Simulation summary

PBEsol predicts that tetragonal ZrSiS (zirconium silicon sulfide) [P4/nmm] (remark: without LO-TO splitting) has a highest phonon wavenumber at q = 0 (without LO–TO splitting) of 367 cm⁻¹. When it is measured, the highest zone-centre phonon is 347 cm⁻¹ (tetragonal PbFCl-type, single crystal, 300 K, Raman spectroscopy).

PBE predicts that rhombohedral InFeCrO₄ [R3m] has a volume per atom of 12.2 Å³/atom.

LDA gives cubic AgCuPdSn [F4̄3m] a volume per atom of 15.6 Å³/atom.

PW91 gives cubic perovskite BiAlO₃ a theoretical energy band gap of 1.62 eV.

PBE gives hexagonal Cs₄SnPI₃ [P6̄m2] (ε_[0001] = +1.5%, uniaxial) (remark: doubtful) a strain energy per atom of 1.782 meV atom⁻¹.

SevenNet-0 (machine-learned potential) gives cubic NiMo₂ [Fm3̄m] a ΔE_f of 0.53 eV per atom.

optB88-vdW predicts that γ-GaSe [R3m] (-2% biaxial strain in the (0001) plane) has a volume per atom of 25.5 Å³/atom. As measured, unstrained GaSe (P63/mmc) has a volume of 24.13 Å³/atom (diffraction).

PET-OMat-S (machine-learned potential) predicts that rhombohedral Co₃Mn₂S₂ [R3̄m] (biaxial ε_∥ = -4.5%, (0001) plane) has a strain energy per atom of 32.77 meV atom⁻¹ and an avg. in-plane stress (+ = tension) of -9.289 GPa.

PET-OMAD-S (machine-learned potential) predicts that tetragonal Zr₂HgN₂ [P4mm] has a volume per atom of 19.0 Å³/atom.

PBE0 predicts that LuScO3 [P3m1] has a theoretical energy band gap of 6.04 eV.

rigid-ion Morse (force field) gives ZrGe2SiO8 [Cmm2] (remark: without LO-TO splitting) a highest phonon wavenumber at q = 0 (without LO–TO splitting) of 1002 cm⁻¹.

PBE+D3(BJ) gives TiPtS4 [P2/m] a mean bond length between the S site and its 3 nearest neighbours of 2.415 angstrom.

LAK gives cubic TaW₃ [Fm3̄m] a density of states at the Fermi level of 0.376 states/eV per atom and a Fermi-surface average of v_F of 7.426 10⁵ m/s.

PET-MAD-S 1.6 (machine-learned potential) predicts that tausonite (strontium titanium oxide) ((111) biaxial strain, ε_∥ = +2%, ε_⊥ = 0) has a strain energy per atom of 12.07 meV atom⁻¹ and an avg. in-plane stress (+ = tension) of 7.783 GPa.

PBE gives Ti2CSi [Pmmn] a ΔE_f of -0.59 eV per atom.

MACE-MPA-0 (machine-learned potential) predicts that monoclinic TiVO₄ [Pc] has a frequency of the lowest Γ-point optical mode (negative values denote imaginary frequencies) of 61.63 cm⁻¹.

PET-MAD-S 1.6 (machine-learned potential) predicts that trigonal Zr₂Ta [P3m1] has an elastic modulus C44 of 11.97 GPa.

SevenNet-l3i5+D3(BJ) (machine-learned potential) predicts that monoclinic LaYTa₂O₈ [C2] has a ΔE_f of -3.29 eV per atom.

PBE gives PtP2 [C2/c] a volume per atom of 17.1 Å³/atom. Experiment gives PtP2 (Pa-3) a volume of 15.40 Å³/atom (diffraction).

HSE06 predicts that In2AlAs2Sb [Imm2] has a theoretical smallest valence-to-conduction band gap at the same k-point of 0.686 eV.

PBEsol gives cubic NbN (niobium mononitride) [Fm3̄m] (at the lattice parameters of ZrN) a bulk modulus B_0 of 194 GPa. In experiments on unstrained NbN (Fm-3m), the bulk modulus is 348 GPa.

r2SCAN gives monoclinic Sn₂Ge₃Si₃ [Pm] (biaxial ε_∥ = -2.4%, (001) plane) a theoretical energy band gap of 0.00 eV.

RPBE predicts that hexagonal Nb₄VC₂N₃ [P6̄m2] has an electronic density of states near the Fermi level (within about 0.2 eV) of 0.506 states/eV per atom.

PBEsol gives monoclinic SrC₂N₂S₂ [C2/c] (biaxial ε_∥ = -2%, (001) plane) a hole effective mass m_h* harmonically averaged over directions of 1.786 m0, a strain energy per atom of 2.927 meV atom⁻¹ and an avg. in-plane stress (+ = tension) of -1.179 GPa.

PBE predicts that tetragonal Ba₂PbHf₃O₉ [P4/mmm] ((110) biaxial strain, ε_∥ = +1.5%, ε_⊥ = 0) (remark: doubtful) has a hole effective mass m_h* harmonically averaged over directions of 1.671 m0.

LDA (VWN) predicts that monoclinic SnPtS₄ [C2/m] (biaxial ε_∥ = +3%, (001) plane) has a theoretical energy band gap of 0.49 eV.

WC predicts that orthorhombic NiGe [Pnma] has an electronic density of states near the Fermi level (within about 0.2 eV) of 0.275 states/eV per atom.

LDA predicts that wurtzite zinc(II) oxide (ε_[0001] = +1.5%, uniaxial) has a strain energy per atom of 1.157 meV atom⁻¹ and a uniaxial stress (+ tensile, − compressive) of 2.266 GPa.

r2SCAN gives InBSb2 [P3m1] an electronic density of states near the Fermi level (within about 0.2 eV) of 0.198 states/eV per atom and a Fermi-surface average of v_F of 4.423 10⁵ m/s.

vdW-DF-C09 predicts that HfZrW2Mo2 [Imm2] (+0.75% biaxial strain in the (001) plane) has a volume per atom of 18.1 Å³/atom.

GFN1-xTB (tight binding) gives AlB3N4 [Pmm2] (at 8 GPa) an electron effective mass of 0.92 m0.

PBEsol gives cubic perovskite PbMoO₃ [Pm3̄m] (remark: without LO-TO splitting) a highest phonon wavenumber at q = 0 (without LO–TO splitting) of 570 cm⁻¹.